Computed values

With DFT (PBEsol), we obtain for mixed-valence perovskite CsAuCl3 (+2.4% uniaxial strain along [001]) an a-axis lattice constant of 7.306 angstrom, a unit cell dimension c of 11.09 angstrom, a mass density of 4.895 g/cm3, a nearest-neighbor distance averaged over all atoms of 2.592 angstrom, a shortest Au–neighbor distance in the first coordination shell of 2.302 angstrom and a longest center-to-vertex distance in the Au coordination polyhedron of 2.330 angstrom. When unstrained CsAuCl3 (tetragonal perovskite superlattice, I4/mmm) is measured, a = 7.49, c = 10.87 Å.

With DFT (r2SCAN), we obtain for thorium brannerite (ThTi2O6) (+2% uniaxial strain along [001]) a min. optical phonon freq. at Γ (imag. as negative) of 113.2 cm^-1.

With SevenNet-0 (machine-learned potential), we obtain for TiSiO4 (F-43m) (started as F-43m) a mean atomic volume of 21 A^3/atom.

Calculations on Li4TeO5 (#2) with DFT (PBEsol) yield a mean atomic volume of 9 A^3/atom. Experimentally, it has a volume of 9.12 Å³/atom (diffraction).